Calculated properties

Task: estimate the PBE+D3(BJ) result for Re3S4Cl [P-1] (+3% biaxial strain in the (001) plane, other dimensions held).
Answer: average nearest-neighbor distance 2.389 Å, minimum first-shell distance around Re 2.330 Å and maximum first-shell bond length around rhenium 2.645 Å

Task: estimate the GFN1-xTB (tight binding) result for wurtzite BP (at 5 GPa).
Answer: volume 11.6 A^3/atom
In the lab, BP (F-43m) at ambient pressure shows a volume of 11.77 Å³/atom (diffraction).

Task: estimate the revPBE result for Rb4SnS4 [P-43m].
Answer: volume 38.1 A^3/atom
In experiments on Rb4SnS4 (P-43n), the volume is 33.81 Å³/atom (294 K, diffraction).

Task: estimate the DFT-LDA result for AgBi2Sb2 [P-3m1] (at 2 GPa).
Answer: electronic DOS in a window of about ±0.2 eV centered on the Fermi energy 0.467 states/eV per atom

Task: estimate the DFT (PBEsol) result for alpha-quartz-type BeF$_{2}$ (+0.75% biaxial strain in the (0001) plane).
Answer: out-of-plane strain normal to (0001) -0.116 %

Q: What does PBEsol+D3 give for trigonal Zn$_{6}$SeTe$_{5}$ [P$\bar{3}$m1]?
A: The electronic DOS in a window of about ±0.4 eV centered on the Fermi energy is 0.354 states/eV per atom.

Q: What does r2SCAN meta-GGA give for tetragonal ordered Sc$_{0.5}$Ga$_{0.5}$N [P4/mmm]?
A: The second-order elastic constant C$_{44}$ is 172.6 GPa.

Q: What does DFT-LDA give for Mg4PdZn [C2/m]?
A: The electronic DOS in a window of about ±0.2 eV centered on the Fermi energy is 0.283 states/eV per atom.

Q: What does LDA (VWN) give for B2 IrAl [Pm-3m] (remark: doubtful)?
A: The electronic DOS in a window of about ±0.2 eV centered on the Fermi energy is 0.298 states/eV per atom.

Q: What does PBE+D3(BJ) give for 1T-HfS$_{2}$ (-1% biaxial strain in the (0001) plane) (remark: without LO-TO splitting)?
A: The highest Γ-point phonon frequency is 339 1/cm.
Measurements on unstrained HfS2 (1T, P-3m1) find a highest zone-centre phonon of 337.4 cm⁻¹ (single crystal, 300 K, Raman scattering).

Task: estimate the vdW-DF result for rhombohedral MgCdSSe [R3m] (+2.4% uniaxial strain along [0001]).
Answer: lowest optical-branch frequency at the BZ center (negative for an imaginary mode) 53.60 1/cm

Task: estimate the BLYP result for orthorhombic TaNb$_{3}$C$_{2}$N$_{2}$ [Pmm2] (+1.5% biaxial strain in the (001) plane, other dimensions held).
Answer: calculated bandgap 0.00 eV